Simulation summary

In1 Sn1 Sr1 (#62) was studied in DFT (PBE), where its DOS near EF (about ±0.4 eV) equals 0.386 states/eV per atom. Al2 La1 Lu1 O6 (#123) (pressure: 2.5 GPa) was studied in DFT (PBEsol), where its effective mass of electrons equals 0.48 m0. Within DFT (LDA), cesium hexabromoplatinate(IV) (Cs2PtBr6) (#225) is found to have a theoretical band gap of 1.29 eV. Measurements on Cs2PtBr6 (Fm-3m) find an optical gap of 1.88 eV (powder). Within DFT (r2SCAN), a 2D slab of Ge1 Sb2 Se2 Te2 (remark: doubtful) is found to have an electron affinity (EA) of 5.46 eV. Within DFT (PBE), a sheet of CaCdCl4 (+3% uniaxial strain in its plane, at right angles to a shortest lattice vector) (remark: without LO-TO splitting) is found to have an ω_max(Γ) of 266 cm^-1. In2GaAlO6 (P-6m2) (-1.6% uniaxial strain along [0001]) was studied in MACE-MPA-0+D3(BJ) (machine-learned potential), where its mean atomic volume equals 11.4 A^3/atom. Within DFT (PBE), Ga6 Tm3 V2 (#59) is found to have a unit-cell edge length a of 5.604 Å, a cell length b of 9.171 Å and a length of lattice vector c of 8.097 Å. alpha-Si3N4 (P31c) was studied in DFT (LDA) (remark: doubtful: it includes the strain energy of another functional's geometry), where its ΔHf equals -1.46 eV per atom. Experimentally, it has a formation enthalpy of -828.7 kJ/mol (powder, 298.15 K, fluorine combustion calorimetry). D022 TiAl3 (I4/mmm) (at 6 GPa) was studied in DFT (LDA), where its mean atomic volume equals 14.5 A^3/atom. Ga4 S2 Se1 Te1 (#156) was studied in SevenNet-l3i5+D3(BJ) (machine-learned potential), where its softest optical mode frequency at q = 0 (negative if unstable) equals 13.92 cm^-1. O6 Pb1 Sn1 Sr1 Ti1 (#47) was studied in PW91, where its mean atomic volume equals 13.1 A^3/atom. HfZr3O8 (P-4m2) (-3% uniaxial strain along [110], other dimensions held) was studied in GW (G0W0 from PBE), where its theoretical band gap equals 5.69 eV. Within DFT (PBE), Co1 Fe2 Pd1 (#160) (in the Fe2CoNi lattice) is found to have a magnetic moment per atom of 1.75 μB/atom. Within DFT (PBEsol), Mg1 O8 Ta2 Ti1 (#3) is found to have a bulk modulus B0 of 181 GPa. Mn1 O3 V1 (#155) was studied in DFT (PBEsol), where its mass per unit volume equals 5.051 g/cm3, its mean nearest-neighbor separation equals 1.969 Å, its unit-cell edge length a equals 5.077 Å, its length of lattice vector c equals 13.60 Å and its Mn-site bond length averaged over the 6 nearest neighbours equals 2.072 Å. Within rigid-ion Morse (force field), Mg1 Mn1 O2 (#156) is found to have a bulk modulus B0 of 103 GPa.